Computed values

Formula & Symmetry & Method & Result & lab value \\
\hline
Cr2CdSe4 spinel & - & r2SCAN shifted to the HSE06 gap & direct optical absorption coefficient α at λ = 589 nm 8.0 per μm; ideal solar cell efficiency for a 0.5 μm thick absorber with direct absorption only 16.9 % & - \\
monoclinic Cr2Mo4Ge3C3 & C2/c, No. 15 & r2SCAN meta-GGA & volume 12.8 Å³/atom & - \\
defect chalcopyrite CdGa2Se4 & I-4 & r2SCAN + SOC & r2SCAN gap with SOC 1.87 eV & band gap 2.43 eV \\
tetragonal TiGdGe & P4/nmm, No. 129 & r2SCAN meta-GGA & formation enthalpy -0.80 eV per atom & - \\